DFT results

Ba2Co2O5 (space group P4/mmm) by r2SCAN → average volume per atom 13.9 Å^3/atom
Mg2NiCo2Se5 (space group I-4m2) by r2SCAN → density 4.50 g/cm3, E_coh per atom 3.73 eV per atom, density of states at the Fermi level 0.109 per eV per atom
MnCl (manganese monochloride) (space group Pm-3m) by r2SCAN+U+rVV10 → density 3.49 g/cm3, E_hull (compound itself excluded from the hull) 896 meV/atom
rock-salt manganese(II) oxide (space group Fm-3m) by r2SCAN+U → in-plane strain for the best match to the Fe(001) substrate without symmetry breaking 8.7 %
Mn2AsP (space group R3m) by r2SCAN (remark: the magnetic order is undecided) → total magnetic moment per atom 0.00 μ_B/atom
CrO (chromium(II) oxide) (space group P42/mmc) by r2SCAN → average volume per atom 11.5 Å^3/atom
Mn4Ni5Be (space group P4/mmm) by r2SCAN → density 7.74 g/cm3, E_hull (compound itself excluded from the hull) 17 meV/atom, E_coh per atom 4.31 eV per atom, density of states at the Fermi level 0.14 per eV per atom
LaCoFeO6 (space group P312) by r2SCAN → total magnetic moment per atom 0.00 μ_B/atom
Cr3WO6 (space group R-3) by r2SCAN+U → density 6.91 g/cm3
rock-salt lithium chloride (space group Fm-3m) by r2SCAN → oxidative stability limit versus lithium 4.14 V, reductive stability limit versus lithium metal 0.00 V, theoretical Li capacity of the first oxidation plateau 632 mAh/g, specific capacity for the first step of reduction by lithium 0 mAh/g
Fe3CrO6 (space group R32) by r2SCAN+U → heat of formation -1.86 eV per atom
Ba2AlF7 (space group P42/m) by r2SCAN → in-plane strain for the best match to the Si(001) substrate without symmetry breaking 0.4 %, minimal coincident interface area (MCIA) with Si(001) at 2% tolerance 59 Å², misfit strain ε on Si(001) (optimal simple match with symmetry preserved) 0.4 %, strain ε at the optimal simple lattice match with Si(001) 0.4 %
FeAlO3 (space group R3c) by r2SCAN+U → average volume per atom 9.3 Å^3/atom [lab value: FeAlO3 (Pna21): volume 9.82 Å³/atom (30 K, diffraction)]